DFT results

Co6Mg3Al2Si [Immm] (at 4.5 GPa) was studied in HSE06, where its density of states N(E) averaged over approximately EF ± 0.4 eV equals 0.201 states/eV per atom.

Rh6SnPb [Cm] was studied in AM05, where its density of states N(E) averaged over approximately EF ± 0.4 eV equals 1.130 states/eV per atom.

Within r2SCAN-L, Hf4Zn2In5 [P2/m] is found to have a density of states N(E) averaged over approximately EF ± 0.4 eV of 0.395 states/eV per atom.

Within r²SCAN, VSnS3Se [Ima2] (-2% biaxial strain in the (001) plane) is found to have a density of states N(E) averaged over approximately EF ± 0.4 eV of 0.460 states/eV per atom, a degree of spin polarisation around EF of 72.30 %, a highest spin magnetic moment among all atomic sites of 1.200 μB, a strain energy of 4.341 meV atom⁻¹ and an average in-plane normal stress (+ tensile, − compressive) of -1.529 GPa.

Within r²SCAN, ScZr2NbC4 [Imma] is found to have a density of states N(E) averaged over approximately EF ± 0.4 eV of 0.167 states/eV per atom and an energy relative to the P2/m ordering of 18.59 meV atom⁻¹.

Within optB88-vdW, LaMnNP [P4/nmm] (spins ferromagnetic) is found to have a density of states N(E) averaged over approximately EF ± 0.4 eV of 0.459 states/eV per atom, a degree of spin polarisation around EF of -12.17 % and a highest spin magnetic moment among all atomic sites of 1.405 μB.

V2Co3NiSi6 [R3m] was studied in PBEsol, where its density of states N(E) averaged over approximately EF ± 0.4 eV equals 0.443 states/eV per atom.

Within SOGGA11, V3GeN2 [P63/mmc] (on the lattice of Ti3GeN2) is found to have a density of states N(E) averaged over approximately EF ± 0.4 eV of 1.021 states/eV per atom, a degree of spin polarisation around EF of 0.12 % and a highest spin magnetic moment among all atomic sites of 0.051 μB.

Ta4CrW3N4 [I4mm] (+3% biaxial strain in the (001) plane) was studied in HISS, where its density of states N(E) averaged over approximately EF ± 0.4 eV equals 0.241 states/eV per atom, its strain energy equals 47.25 meV atom⁻¹ and its average in-plane normal stress (+ tensile, − compressive) equals 20.41 GPa.

Within OFR2, Hf5VC6 [C2/m] is found to have a density of states N(E) averaged over approximately EF ± 0.4 eV of 0.272 states/eV per atom.

Within PBEsol, Au9In3Bi2Sb [R3] (at 4 GPa) is found to have a density of states N(E) averaged over approximately EF ± 0.4 eV of 0.339 states/eV per atom.

BeTl2PbTe4 [Fmm2] (on the lattice of BeTl2GeTe4) was studied in LDA, where its density of states N(E) averaged over approximately EF ± 0.4 eV equals 0.368 states/eV per atom.

Mg2Pb3SnS6 [P3m1] was studied in WC, where its density of states N(E) averaged over approximately EF ± 0.4 eV equals 0.052 states/eV per atom.

Y5Se7 [C2/m] was studied in PBEsol, where its density of states N(E) averaged over approximately EF ± 0.4 eV equals 0.223 states/eV per atom.

Within PBEsol, NbVO4 [Pmn21] is found to have a density of states N(E) averaged over approximately EF ± 0.4 eV of 0.503 states/eV per atom, a degree of spin polarisation around EF of 62.73 %, a shear modulus (VRH average) of 45.87 GPa, a Hill-averaged Young's modulus of 118.1 GPa, a highest spin magnetic moment among all atomic sites of 1.402 μB and a Poisson's ratio from the Hill-averaged bulk and shear moduli of 0.287.

Au4Ag3CdIn [P1] was studied in PBEsol, where its density of states N(E) averaged over approximately EF ± 0.4 eV equals 0.281 states/eV per atom.

Cu3As2O8 [P-1] was studied in BEEF-vdW (remark: not the ground state), where its density of states N(E) averaged over approximately EF ± 0.4 eV equals 0.177 states/eV per atom, its degree of spin polarisation around EF equals 12.71 % and its highest spin magnetic moment among all atomic sites equals 0.627 μB.

Sn4S5Se2Te [P3m1] (-2.25% uniaxial strain along [11-20]) was studied in SOGGA, where its density of states N(E) averaged over approximately EF ± 0.4 eV equals 0.163 states/eV per atom.

BiSb3S3 [R-3m] (+1% biaxial strain in the (0001) plane) was studied in r²SCAN, where its density of states N(E) averaged over approximately EF ± 0.4 eV equals 0.087 states/eV per atom.

Within mBEEF, Sr3Cr2O8 [R-3m] is found to have a density of states N(E) averaged over approximately EF ± 0.4 eV of 0.382 states/eV per atom, a degree of spin polarisation around EF of 100 % and a highest spin magnetic moment among all atomic sites of 1.021 μB.

Within r²SCAN, CoPtPd6Si8 [Pm] is found to have a density of states N(E) averaged over approximately EF ± 0.4 eV of 0.251 states/eV per atom.

Ta2MnPd9 [I4/mmm] (+2.4% uniaxial strain along [100]) was studied in HSE06 (remark: not the ground state), where its density of states N(E) averaged over approximately EF ± 0.4 eV equals 0.384 states/eV per atom, its degree of spin polarisation around EF equals 13.38 %, its highest spin magnetic moment among all atomic sites equals 4.572 μB and its uniaxial stress σ (positive in tension) equals 5.127 GPa.

Within r²SCAN, TaVAl6 [Cmmm] (+1% biaxial strain in the (010) plane) is found to have a density of states N(E) averaged over approximately EF ± 0.4 eV of 0.203 states/eV per atom, a strain energy of 3.213 meV atom⁻¹ and an average in-plane normal stress (+ tensile, − compressive) of 3.418 GPa.

LuVO3 perovskite was studied in OFR2, where its density of states N(E) averaged over approximately EF ± 0.4 eV equals 0.383 states/eV per atom, its degree of spin polarisation around EF equals 99.95 % and its highest spin magnetic moment among all atomic sites equals 1.806 μB. In the lab, it shows an ordered moment of 1.2 μB (single crystal, for V, single-crystal neutron diffraction and spherical neutron polarimetry).